RhIrBe2 in Fm-3m
functional: r2SCAN meta-GGA
formation energy: -0.61 eV per atom

potassium dithioferrate (KFeS2) in C2
functional: r2SCAN meta-GGA
largest atomic moment: 3.41 μB
magnetisation: 0.00 T
lead of parallel spins over the best other order: -392 meV per magnetic atom
experiment: KFeS2 (C2/c): ordered moment = 2.43 μB (powder, for Fe, neutron diffraction)

Ba2SrBr6 in P-3
functional: r2SCAN+rVV10
calculated band gap: 4.75 eV

BaGeTeO6 in P-6c2
functional: r2SCAN+rVV10
net magnetic moment: 0.00 μB per atom

AlPO4 in I-4
functional: r2SCAN meta-GGA
density: 2.19 g/cm³
energy above competing phases: 7 meV/atom
cohesive energy: 5.91 eV/atom
experiment: AlPO4 (berlinite, P3121): density = 2.56 g/cm³

LiRhSe2 in P-3m1, plane: (0 0 1), along: 1 0 0
functional: r2SCAN+rVV10
ideal shear strength: 3.5 GPa
shear strain at the peak stress: 20 %

Na2CoO3 in C2/m
functional: a learned potential, on a structure that the potential relaxed and DFT didn't
volume by a learned potential, on a structure that it relaxed and DFT didn't: 10.03 Å³ per atom
formation energy by a learned potential, on a structure that it relaxed and DFT didn't: -1.442 eV per atom
energy above rivals by a learned potential, on a structure that it relaxed and DFT didn't: 60 meV per atom

KAgF2 in R-3m
functional: HSE06 hybrid DFT
calculated least direct gap: 3.83 eV